DFT results

| Compound | Symmetry | Case | Method | Result | experimental value |
|---|---|---|---|---|---|
| monoclinic Cd$_{6}$S$_{2}$SeTe$_{3}$ | Cm | -1% isotropic strain within the (001) plane | evGW0@r²SCAN | computed smallest direct gap 1.265 eV | - |
| CoPt2Zn | P4mm | - | BLYP | net magnetic moment 0.43 μB/atom | - |
| monoclinic Pd$_{4}$SrBa$_{3}$Te$_{4}$ | C2 | -0.75% isotropic strain within the (010) plane | revM11 | computed band gap 5.21 eV | - |
| rhombohedral GeBi$_{2}$Te$_{4}$ | R$\bar{3}$m | -3.6% uniaxial strain parallel to [11$\bar{2}$0] | r²SCAN+rVV10 | mean electron effective mass 0.12 m_e | - |
| monoclinic Bi$_{4}$CaSrBa$_{2}$Ag$_{4}$ | C2/m | - | HSE06 hybrid DFT | computed band gap 0.00 eV | - |
| tetragonal Ni$_{2}$KSe$_{2}$ | I4/mmm | - | r2SCAN meta-GGA | volume 19.9 Å³/atom | volume = 20.49 Å³/atom (diffraction) |
| monoclinic Zr$_{2}$TiSe$_{3}$Te$_{2}$S | Cm | at the lattice parameters of HfZr$_{2}$Se$_{3}$Te$_{2}$S | OFR2 | computed band gap 0.00 eV | - |
| chalcopyrite InAgTe$_{2}$ | - | +1% isotropic strain within the (100) plane | HSE06 hybrid DFT | lattice constant c 12.96 Å; density 5.762 g/cm³; mean distance to the nearest neighbour 2.817 Å; shortest distance from Te to its first shell of neighbours 2.817 Å; longest distance from Te to its first shell of neighbours 2.819 Å; strain normal to the (100) plane -1.290 % | unstrained InAgTe2 (chalcopyrite, I-42d): a = 6.43, c = 12.64 Å (polycrystal, X-ray powder diffraction), density = 6.12 g/cm³ (X-ray) |